First-principles data

Task: estimate the PBEsol result for BaPd2CSe (space group P4mm).
Answer: V/N 18.9 A^3/atom

Q: What does EAM (force field) give for Fe2Co3Ni3 (space group P-4m2)?
A: The V/N is 11.2 A^3/atom.

Task: estimate the PBEsol result for CoRu (space group R-3m) (remark: not the ground state).
Answer: V/N 11.9 A^3/atom

Task: estimate the PBE result for hcp Mg (space group P63/mmc).
Answer: V/N 22.9 A^3/atom
In experiments on it, the volume is 23.79 Å³/atom (diffraction).

Q: What does WC give for AuCu3-type YIn3?
A: The V/N is 23.9 A^3/atom.
Experiment gives it a volume of 24.33 Å³/atom (diffraction).

Task: estimate the MACE-MPA-0 (machine-learned potential) result for aluminum phosphide (space group R-3m) (pressure: 12 GPa).
Answer: V/N 18.6 A^3/atom

Q: What does LDA give for KNa2PS4 (space group I-42m)?
A: The V/N is 23.1 A^3/atom.

Task: estimate the PBEsol result for calcite-type nickel carbonate (-1% axial strain in the [11-20] direction).
Answer: V/N 8.7 A^3/atom
As measured, unstrained NiCO3 (R-3c) has a volume of 9.05 Å³/atom (diffraction).